RbBiCr2O8 (Pnna): calculated and measured properties

Volume: calculated: DFT (r2SCAN) 15.64 Å³/atom | expt.: 15.76 Å³/atom (293 K, diffraction)